Computed values

At the HSE06 level, Zn3Pd2 (P-3m1) (remark: without LO-TO splitting) shows a highest zone-center phonon of 213 cm-1.

According to r2SCAN, Sn3Mo2Sb (Fmm2) (remark: without LO-TO splitting) has a highest zone-center phonon of 223 cm-1.

At the HSEsol level, CuSrBaO2Se (I4/mmm) ((001)-plane biaxial strain: +1.5%) (remark: without LO-TO splitting) shows a highest zone-center phonon of 448 cm-1.

At the r2SCAN+D3(BJ)-ATM level, CuLaOTe (P4/nmm) (constrained to the AcCuOTe lattice) (remark: without LO-TO splitting) shows a highest zone-center phonon of 389 cm-1.

According to PBEsol, GaIn3Sb2As6 (P3m1) (constrained to the In3GaAl2As6 lattice) (remark: without LO-TO splitting) has a highest zone-center phonon of 275 cm-1.

At the vdW-DF3-opt1 level, SnIrHf (F-43m) (remark: without LO-TO splitting) shows a highest zone-center phonon of 157 cm-1.

At the PBEsol level, PdMn3C (Pm-3m) (remark: not the ground state; without LO-TO splitting) shows a highest zone-center phonon of 665 cm-1.

According to r2SCAN, Cd3ZnO4 (P-43m) (-0.5% biaxial strain in the (110) plane) (remark: without LO-TO splitting) has a highest zone-center phonon of 510 cm-1.

At the SevenNet-l3i5 (machine-learned potential) level, Cu2CdSiSe4 (Pmn21) (+3% uniaxial strain along [010], other dimensions held) (remark: without LO-TO splitting) shows a highest zone-center phonon of 376 cm-1.

According to CHGNet 0.3.0 (machine-learned potential), GaIn2Y2N5 (R-3m) (remark: without LO-TO splitting) has a highest zone-center phonon of 507 cm-1.

At the PBEsol level, Al3P2As (P3m1) (P = 1 GPa) (remark: without LO-TO splitting) shows a highest zone-center phonon of 441 cm-1.

According to r2SCAN, HfCs2Br5I (I4mm) (uniaxial strain ∥ [110]: -2%) (remark: without LO-TO splitting) has a highest zone-center phonon of 196 cm-1.

According to PBEsol, BaMg2Au2 (I4/mmm) (remark: without LO-TO splitting) has a highest zone-center phonon of 258 cm-1.

At the PBEsol level, Li2O (Fm-3m) (+2.4% biaxial strain in the (110) plane) (remark: without LO-TO splitting) shows a highest zone-center phonon of 526 cm-1. Measurements on unstrained Li2O (antifluorite, Fm-3m) find a highest zone-centre phonon of 520 cm⁻¹ (powder, Raman spectroscopy).

According to HSE06, Hg2Cd3S5 (R3m) (uniaxial strain ∥ [0001]: -2%) (remark: without LO-TO splitting) has a highest zone-center phonon of 298 cm-1.

According to r2SCAN, rock-salt ScSe (Fm-3m) (+1% biaxial strain in the (001) plane) (remark: without LO-TO splitting) has a highest zone-center phonon of 243 cm-1.

According to PET-MAD-S 1.6 (machine-learned potential), GaRhHf4 (P4/mmm) (remark: without LO-TO splitting) has a highest zone-center phonon of 179 cm-1.

According to r2SCAN, MgPb3Sn2Se6 (P3m1) (remark: without LO-TO splitting) has a highest zone-center phonon of 234 cm-1.

At the PET-OMat-S (machine-learned potential) level, Nb2HfSrO8 (P-3m1) (remark: without LO-TO splitting) shows a highest zone-center phonon of 922 cm-1.

According to PBEsol, CuHgTlTe3 (Cm) (remark: without LO-TO splitting) has a highest zone-center phonon of 180 cm-1.

According to PBEsol, AuBa2As (R-3m) (remark: without LO-TO splitting) has a highest zone-center phonon of 121 cm-1.

At the HISS level, AlMnCr (I4mm) (remark: without LO-TO splitting) shows a highest zone-center phonon of 449 cm-1.

According to r2SCAN, VTlF6 (R-3m) (remark: without LO-TO splitting) has a highest zone-center phonon of 661 cm-1.

At the SevenNet-l3i5 (machine-learned potential) level, Ta2Ru3C2N3 (P3m1) (remark: without LO-TO splitting) shows a highest zone-center phonon of 787 cm-1.